DFT results

HfTiO$_{4}$ (hafnium titanate) (C2/m), C2/m order with 25% unlike pairs
functional: GGA-PBEsol
remark: doubtful: it includes the strain energy of another functional's geometry
formation energy: -3.35 eV per atom
experiment: HfTiO4 (orthorhombic alpha-PbO2 type, disordered, Pbcn): formation enthalpy -2034 kJ/mol (powder, 298 K, oxide-melt solution calorimetry with tabulated oxide enthalpies)

Mn$_{3}$Ni$_{3}$Sn$_{2}$ (Pm), -2.4% uniaxial strain along [100]
functional: r²SCAN
density of states within about 0.2 eV of the Fermi level: 0.520 states/eV per atom
spin polarisation near the Fermi level: -8.96 %
largest spin moment on one atom: 3.746 μB

Sn$_{7}$C (P3m1)
functional: GGA-PBEsol
volume: 29.8 Å³ per atom

InGaSSe (P-6m2)
functional: PBE+D3(BJ)
mean electron effective mass: 0.13 electron masses

wurtzite magnesium telluride, +1% biaxial strain in the (0001) plane
functional: GGA-PBE
lowest optical phonon at the zone centre (negative if imaginary): 40.11 cm⁻¹
mean electronic relative permittivity: 5.484

LaCu$_{2}$Si$_{2}$ (I4/mmm), +4.5% uniaxial strain along [110], other dimensions held
functional: GGA-PBEsol
remark: doubtful
uniaxial stress, positive in tension: 7.297 GPa

Cd$_{2}$Zn$_{3}$O$_{5}$ (R3m)
functional: GGA-PBEsol
volume: 13.5 Å³ per atom

Ba$_{2}$SrTi$_{3}$O$_{9}$ (P$\bar{3}$m1), -3% uniaxial strain along [11-20]
functional: vdW-DF2
hole mass (harmonic mean over directions): 1.223 m_e

Mg2AgZn (Fm-3m)
functional: PET-OMAD-S (machine-learned potential)
remark: without LO-TO splitting
highest zone-center phonon frequency: 243 cm⁻¹

Ge$_{2}$SiC (R3m), at 3 GPa
functional: GFN1-xTB (tight binding)
calculated band gap: 0.00 eV

RbLiTa$_{2}$O$_{6}$ (R32), at 10 GPa
functional: PET-MAD-S 1.6 (machine-learned potential)
volume: 11.6 Å³ per atom

Ba2SrSn3O9 (P4/mmm), -1.5% biaxial strain in the (001) plane
functional: GGA-PBEsol
volume: 13.5 Å³ per atom

antifluorite Li2Te (Fm-3m), +2.25% uniaxial strain along [001]
functional: GGA-PBE
density: 3.361 g/cm³
mean distance to the nearest neighbour: 2.832 Å
shortest distance from Li to its first shell of neighbours: 2.832 Å
longest distance from Li to its first shell of neighbours: 2.832 Å
mean transverse strain: -0.548 %
experiment: unstrained Li2Te (fluorite, Fm-3m): density 3.39 g/cm³ (X-ray)

GaAlAsSb (Pm)
functional: GGA-PBE
volume: 26.8 Å³ per atom

Ba$_{2}$ZrTiO$_{6}$ (Fm$\bar{3}$m)
functional: LDA
remark: without LO-TO splitting
highest zone-center phonon frequency: 803 cm⁻¹

PdNiZn$_{2}$ (P4/mmm), +0.8% uniaxial strain along [110]
functional: PET-OMat-S (machine-learned potential)
volume: 13.3 Å³ per atom

GeSi$_{4}$C$_{5}$ (R3m)
functional: PET-MAD-S 1.6 (machine-learned potential)
remark: doubtful: it includes the strain energy of another functional's geometry
formation energy: 0.55 eV per atom

TiTaGeSi3 (C222), -1.5% biaxial strain in the (010) plane
functional: GGA-PBEsol
density of states within about 0.4 eV of the Fermi level: 0.286 states/eV per atom
energy relative to the unstrained cell: 10.17 meV/atom
mean in-plane stress, positive in tension: -7.758 GPa

Sr$_{3}$HfZr$_{2}$O$_{9}$ (P4/mmm)
functional: GGA-PBEsol
formation energy: -3.40 eV per atom

NaYC2O6 (C2), -1.6% uniaxial strain along [100]
functional: MACE-MPA-0 (machine-learned potential)
volume: 12.4 Å³ per atom

PbTiO$_{2}$Te (I4mm)
functional: r²SCAN
density of states within about 0.2 eV of the Fermi level: 0.255 states/eV per atom

InAlSb$_{2}$ (Cm), -1.5% biaxial strain in the (010) plane
functional: HSE06@PBE
calculated smallest direct gap: 0.999 eV

Sn$_{2}$GeSi (Pmm2)
functional: PET-MAD-S 1.6 (machine-learned potential)
remark: without LO-TO splitting
highest zone-center phonon frequency: 338 cm⁻¹

Sr$_{3}$Hf$_{2}$NbO$_{9}$ (P4/mmm)
functional: SevenNet-0 (machine-learned potential)
remark: without LO-TO splitting
highest zone-center phonon frequency: 697 cm⁻¹

CdYPd (P$\bar{6}$2m)
functional: SevenNet-0 (machine-learned potential)
volume: 22.1 Å³ per atom

Eu$_{4}$ZrZn$_{15}$ (R$\bar{3}$m)
functional: PBE+U
net magnetic moment: 1.48 μB per atom

MnFe$_{2}$Ni$_{9}$ (P$\bar{3}$m1), +0.75% uniaxial strain along [1-100]
functional: MEAM (force field)
volume: 11.3 Å³ per atom

Sr$_{2}$AlNbO$_{6}$ (strontium aluminum niobate) (P4/mmm)
functional: SevenNet-0 (machine-learned potential)
bulk modulus: 165 GPa

pseudobrookite-type magnesium dititanate, +1.5% biaxial strain in the (001) plane, other dimensions held
functional: GFN1-xTB (tight binding)
energy relative to the unstrained cell: 4.262 meV/atom
mean in-plane stress, positive in tension: 4.397 GPa

ZrTiCo$_{2}$Sb$_{2}$ (P$\bar{4}$m2)
functional: PET-OMat-S+D3(BJ) (machine-learned potential)
elastic constant C44: 67.08 GPa
Poisson's ratio (Hill average): 0.264
longitudinal speed of sound in a polycrystal: 5.668 km/s
transverse speed of sound in a polycrystal: 3.209 km/s
elastic Debye temperature: 410.4 K

Fe$_{2}$Ru$_{2}$Ni (I4mm)
functional: revTPSS
net magnetic moment: 1.06 μB per atom

Fe2CoPd (P4/mmm)
functional: r²SCAN
remark: doubtful: it relaxed to a cell whose proportions differ from the given one's by over 8%
net magnetic moment: 2.08 μB per atom